Computed values

ordered Hg₁.₅Cd₁.₅SbBr₃ (P3̄m1) | r2SCAN+rVV10 | electrons per atom (filled shells, Sb 5p) 4.0 | band centre from the valence band top (filled shells, Sb 5p) -1.41 eV | electrons per atom (filled shells, Br 4p) 5.7 | band centre from the valence band top (filled shells, Br 4p) -2.20 eV
Al2 Ru3 Zr1 (P4/mmm) | r²SCAN | colour CIELAB (L*) 70 | colour CIELAB (a*) 1 | colour CIELAB (b*) -7 | colour CIELAB (C*) 7
Pt2 Sc3 Zr1 (Pmc2₁) | r²SCAN | mean interband ε2 from 800 to 2500 nm 28
Al3 Sc7 (Immm) | r²SCAN | volume 21.6 Å³ per atom
layered perovskite distrontium ruthenate | r²SCAN | elastic constant (C11) 314 GPa | elastic constant (C12) 63.0 GPa | elastic constant (C13) 79.4 GPa | elastic constant (C33) 252 GPa | elastic constant (C44) 64.7 GPa | elastic constant (C66) 58.1 GPa; vs lab value: C11 235 GPa (single crystal, 4 K, pulse-echo ultrasound), C12 128 GPa (single crystal, 4 K, pulse-echo ultrasound), C13 71 GPa (300 K, resonant ultrasound spectroscopy), C33 257.2 GPa (tetragonal layered perovskite, single crystal, 4 K, resonant ultrasound spectroscopy), C44 69.5 GPa (tetragonal layered perovskite, single crystal, 4 K, resonant ultrasound spectroscopy), C66 65.5 GPa (tetragonal layered perovskite, single crystal, 4 K, resonant ultrasound spectroscopy)
B2 Bi1 Ca1 Ga1 O7 (Cmm2) | r²SCAN | hole mass (along c) 2.4 m_e | hole mass (along b) 3.6 m_e | hole mass (along a) 12 m_e
Ge1 Li3 S8 Sc3 (R3̄m) | r²SCAN | field gradient Vzz (Li) 0.018 ×10²¹ V/m² | field gradient's asymmetry (Li) 0.14 | quadrupole coupling size (Li) 0.018 MHz | highest NQR line (Li) 0.009 MHz | field gradient Vzz (Sc) 1.09 ×10²¹ V/m² | field gradient's asymmetry (Sc) 0.23
Ce6 Co1 Pu1 Sn2 (Fm3̄m) | r²SCAN | electrons per atom (filled shells, Ce 5d) 2.4 | band centre from the Fermi level (filled shells, Ce 5d) -1.73 eV | electrons per atom (filled shells, Ce 4f) 1.1 | band centre from the Fermi level (filled shells, Ce 4f) -0.75 eV | electrons per atom (filled shells, Pu 6d) 2.1 | band centre from the Fermi level (filled shells, Pu 6d) -2.01 eV